DFT results

1. Pb2SnSSe2 (Immm), under uniaxial strain of -1.5% in the [100] direction: PBEsol volume 26.7 Å^3/atom
2. Cd3S2Te (P3m1), biaxially strained by -3% in the (0001) plane: PBE lowest q = 0 optical phonon frequency ν_opt (minus sign if imaginary) 22.87 cm^-1
3. RuCo2Ni2Si10 (R-3m), biaxially strained by -2% in the (0001) plane: PBE density of states N(E) averaged over approximately E_F ± 0.4 eV 0.244 states/eV per atom
4. antifluorite Mg2Ge, P = 1 GPa: HSE06 computed VBM–CBM gap 0.52 eV; vs measured: Mg2Ge (antifluorite, Fm-3m) at ambient pressure: band gap 0.54 eV (298 K, indirect)
5. TiNb2Si6 (C222): PBE density of states N(E) averaged over approximately E_F ± 0.2 eV 0.258 states/eV per atom
6. ordered Co2Si0.25Ge0.75 (P-6m2), P = 7.5 GPa: LDA density of states N(E) averaged over approximately E_F ± 0.4 eV 1.204 states/eV per atom
7. FeNiB2 (Amm2), -0.5% biaxial strain in the (001) plane: MACE-MPA-0 (machine-learned potential) strain energy E_s 0.471 meV atom⁻¹, average in-plane normal stress (+ tensile, − compressive) -1.961 GPa
8. Mo3Si5C8 (P3m1), biaxially strained by +0.75% in the (0001) plane: rSCAN density of states N(E) averaged over approximately E_F ± 0.4 eV 0.385 states/eV per atom
9. ordered ZnS0.5Te0.5 (P-4m2): PBE (remark: doubtful) average ε_∞ 7.715
10. WAs (I41md): revPBE (remark: doubtful: it includes the strain energy of another functional's geometry) heat of formation 0.24 eV atom⁻¹
11. Ga3AlN2AsP (Cm), biaxially strained by -0.75% in the (010) plane: LDA strain energy E_s 1.116 meV atom⁻¹, average in-plane normal stress (+ tensile, − compressive) -1.601 GPa
12. FeTaP2I2 (P-6m2), biaxially strained by +1.6% in the (0001) plane: PBE+D3(BJ) net magnetic moment μ 0.25 μ_B/atom
13. Li2CaSiO4 (I-42m), P = 2.5 GPa: SCAN computed E_g^dir 6.804 eV
14. ordered NbS1.5Se0.5 (P3m1): optB86b-vdW density of states N(E) averaged over approximately E_F ± 0.2 eV 0.887 states/eV per atom
15. CdMnTe2 (P3m1), P = 1.5 GPa: PBE computed VBM–CBM gap 0.24 eV; vs measured: CdMnTe2 (alloy, F-43m) at ambient pressure: band gap 2.2 eV (293 K, optical absorption edge)
16. ScInGaN3 (P3m1), under uniaxial strain of +0.75% in the [1-100] direction: PBE unit-cell parameter a 3.445 Å, c-axis length 8.344 Å, crystallographic density D_x 5.286 g/cm3, avg. NN distance r_NN 2.049 Å, minimum distance from In to its nearest neighbors 2.139 Å, maximum distance from In to its first-shell neighbors 2.193 Å
17. In2GaAl3N6 (Cm), under uniaxial strain of +0.8% in the [010] direction: MACE-MPA-0 (machine-learned potential) strain energy E_s 0.574 meV atom⁻¹, stress along the uniaxial loading direction (positive for tension) 1.840 GPa
18. Ta2Se5 (Cmmm): PBEsol heat of formation -0.36 eV atom⁻¹
19. MnNiP (P-62m): PBE density of states N(E) averaged over approximately E_F ± 0.2 eV 0.594 states/eV per atom, spin polarization near E_F -64.55 %, highest spin magnetic moment among all atomic sites 2.197 μ_B
20. Li3PS4 (I-42m), +1.5% biaxial strain in the (110) plane, other dimensions held: MACE-MPA-0 (machine-learned potential) strain energy E_s 1.792 meV atom⁻¹, average in-plane normal stress (+ tensile, − compressive) 0.931 GPa
21. KYTi2O6 (Amm2): PBEsol volume 11.6 Å^3/atom
22. ordered W0.5Mo0.5S2, freestanding sheet, uniaxially strained by +2% along a shortest lattice vector, transverse dimensions unchanged: HSE06@PBE computed E_g^dir 2.279 eV
23. NbZr2GeO8 (Pmm2): PBEsol density of states N(E) averaged over approximately E_F ± 0.4 eV 0.202 states/eV per atom
24. Mo2ReS6 (P3m1), P = 2 GPa: PBEsol (remark: doubtful) highest spin magnetic moment among all atomic sites 0.000 μ_B